Computed values

formula  symmetry  system  functional  result  experiment
rock-salt HfN  Fm-3m  at 300 K  DFT (r2SCAN)  median mean free path of heat carriers 390 nm; median velocity of the phonons responsible for heat conduction 2.7 km s⁻¹; median phonon scattering time for heat-carrying modes 120 ps  -
orthorhombic antiperovskite Ba3GeO  -  at 300 K  r²SCAN+rVV10  lattice heat conductivity 1.2 W/m·K; κL (isotopically pure) 1.2 W/m·K; lattice thermal conductivity κL for 100 nm grains 0.99 W/m·K; phononic thermal diffusivity 0.92 mm²/s; volumetric heat capacity at constant volume 1.31 MJ/(m³ K); heat-capacity-weighted anharmonic phonon linewidth as a percentage of frequency 5.2  thermal conductivity 0.77 W/(m K) (polycrystal, 80.4% dense, 300 K, less the electrons' part, laser flash)